Calculated properties

| Crystal | Symmetry | System | Method | Volume [Å³ per atom] | measured |
|---|---|---|---|---|---|
| elpasolite Cs2NaLaCl6 | Fm-3m | - | hybrid DFT (HSE06) | 34.2 | - |
| PbBiO₂F | C2/m | - | DFT (r2SCAN) | 17.6 | - |
| TeO₃ | Pnna | - | DFT (PBE) | 13.7 | TeO3 (R-3c): volume 11.27 Å³/atom (diffraction) |
| LaIrGa₂ | Cmcm | no spin | DFT (PBE) | 20.6 | - |